Computed values

* Sn2HfPb3O9 (Cmmm, No. 65), constrained to the Pb3HfTi2O9 lattice: PBEsol calculated Eg 2.58 eV
* cubic ZrBaO3, (001) in-plane biaxial strain of +3%, no out-of-plane cell relaxation: r2SCAN calculated Eg 3.38 eV [measured: unstrained ZrBaO3 (perovskite, Pm-3m): band gap = 5.0 eV (powder, optical spectroscopy)]
* delafossite CuAlO2 (R-3m): PBEsol0 calculated Eg 4.08 eV
* FeNbO4 (Cmmm): r2SCAN (remark: not the ground state) calculated Eg 0.64 eV [measured: FeNbO4 (alloy, Pbcn): band gap = 2.08 eV (photoelectrochemical spectral response)]
* GaInSSe (P3m1, No. 156), (0001) in-plane biaxial strain of +3%, no out-of-plane cell relaxation: HSE06@PBE calculated Eg 0.89 eV
* Ge4S2SeTe (Pm): HSE06 calculated Eg 1.10 eV
* rhombohedral Bi2Se3 (R-3m, No. 166), P = 6 GPa: r²SCAN+rVV10 calculated Eg 0.25 eV [measured: Bi2Se3 (tetradymite, R-3m) at ambient pressure: band gap = 0.27 eV (298 K)]
* SnMgP2 (P3m1, No. 156): HSE06 calculated Eg 0.28 eV
* tetragonal BaTiO3 (P4mm): GW (G₀W₀@LDA) calculated Eg 3.41 eV [measured: band gap = 3.3 eV (n-type)]
* AlBAs2 (I212121), -3% uniaxial strain along [001], other dimensions held: HSE06@PBE calculated Eg 1.25 eV
* WMo3Se8 (P-6m2), +1% uniaxial strain along [1-100]: GFN1-xTB (tight binding) calculated Eg 0.91 eV
* Sn3SiO8 (P2/m, No. 10): HSE06@PBE calculated Eg 3.30 eV